Calculated properties

In experiments on unstrained CuGaSe2 (I-42d), the volume is 21.76 Å³/atom (293 K, diffraction). Calculations on chalcopyrite copper gallium diselenide in I-42d, No. 122 (+2.25% (110) biaxial strain) with PET-OMat-S+D3(BJ) (machine-learned potential) yield a V/N of 22.3 Å³/atom.
Calculations on Cl6CsHgIn in P312, No. 149 with PBEsol (remark: without LO-TO splitting) yield a highest optical phonon frequency at Γ of 260 1/cm.
Calculations on As4CaP2Sr5 in Amm2, No. 38 with HSE06 yield a hole effective mass mh* harmonically averaged over directions of 0.546 m0 and a formation energy referenced to the P-62m phases of Ca3As2P and Sr3As2P of 5.026 meV atom⁻¹.
Calculations on Zr3SnSe8 in R-3m with HSE06+D3(BJ) yield a formation energy per atom of -1.21 eV atom⁻¹.
With r2SCAN+D3(BJ), we obtain for As2OSSe in P1, No. 1 (-1.6% (010) biaxial strain) a cell parameter a of 4.293 Å, a b lattice parameter of 5.569 Å, a length of lattice vector c of 8.895 Å, a crystallographic density Dx of 4.380 g cm⁻³, an average nearest-neighbor distance of 2.114 Å and a shortest As–neighbor distance in the first coordination shell of 1.790 Å.
With r2SCAN+SOC, we obtain for As2CaMn2 in P-3m1, No. 164 (+3% (0001) biaxial strain) (remark: not the ground state) a magnetization M of 1.98 μ_B/atom.
With MS0, we obtain for Cd2Pt3 in P-3m1, No. 164 a V/N of 16.2 Å³/atom.
With PBEsol, we obtain for TiIr5P in P4/mmm (on the lattice of TiPt5P) an average DOS within approximately ±0.2 eV of the Fermi level of 0.576 states/eV per atom.
With r2SCAN+SOC, we obtain for AlNiPt2 in P4/mmm, No. 123 an average DOS within approximately ±0.4 eV of the Fermi level of 0.550 states/eV per atom, a maximum atom-resolved spin moment of 0.625 μB and a maximum on-site orbital magnetic moment (absolute value) of 0.021 μB.
With RPA@r2SCAN, we obtain for Hf3ZrH8 in I4/mmm a formation energy per atom of -0.46 eV atom⁻¹.
Calculations on GeSiC in Imm2 (-3% uniaxial strain along [100]) with GFN1-xTB (tight binding) yield an average DOS within approximately ±0.2 eV of the Fermi level of 0.177 states/eV per atom, a strain energy Es of 8.051 meV atom⁻¹ and a uniaxial tensile stress (negative in compression) of -4.140 GPa.
Calculations on Br6Cs2Po in Fm-3m, No. 225 with rMS-RPBEl yield a formation energy per atom of -1.18 eV atom⁻¹.
With LDA, we obtain for KMg4Sb3 in P4/mmm, No. 123 a V/N of 28.7 Å³/atom.
Calculations on PtIr2Cu3 in P-6m2 (+0.75% biaxial strain in the (0001) plane) with rev-vdW-DF2 yield an average DOS within approximately ±0.2 eV of the Fermi level of 1.144 states/eV per atom, a strain energy Es of 2.258 meV atom⁻¹ and a ⟨σ∥⟩ (tension positive) of 3.392 GPa.
Calculations on B20 AlPt in P213, No. 198 with r2SCAN yield an EPC constant λ of 0.141 and an electron MFP at 300 K of 18.79 nm.
As measured, unstrained Cr3Si (Pm-3n) has a volume of 11.81 Å³/atom (diffraction). With r2SCAN-L, we obtain for Cr3Si in Fm-3m (+0.8% uniaxial strain along [001]) (remark: doubtful) a V/N of 11.7 Å³/atom.
With LDA, we obtain for AgCuHgSiTe4 in I-4, No. 82 a V/N of 28.5 Å³/atom.
With mBJ, we obtain for BiNa2O6Ta in R3, No. 146 a CBM effective mass of 0.44 m0.
With HSE12s, we obtain for Ag5Al in P-62m, No. 189 an average DOS within approximately ±0.2 eV of the Fermi level of 0.229 states/eV per atom.
With rev-vdW-DF2, we obtain for AlB3N4 in Cm, No. 8 (+1.6% strain applied along the [100] axis) a V/N of 8.7 Å³/atom.
Calculations on discandium carbide in P-3m1, No. 164 (+0.5% (0001) biaxial strain) with HSE06 (remark: without LO-TO splitting) yield a highest optical phonon frequency at Γ of 464 1/cm.
When unstrained ZnAs2 (P21/c) is measured, the band gap is 0.9 eV (298 K). With HSE06, we obtain for zinc diarsenide in P-3m1, No. 164 (in the HgAs2 lattice) a calculated electronic band gap of 0.00 eV.
In the lab, SiS2 (I-42d) shows a volume of 21.34 Å³/atom (diffraction). With PET-OMat-S (machine-learned potential), we obtain for tetragonal SiS2 in I-42d a V/N of 23.3 Å³/atom.
Calculations on BaZn2AlGe in Fmm2 with r2SCAN yield a calculated electronic band gap of 0.00 eV.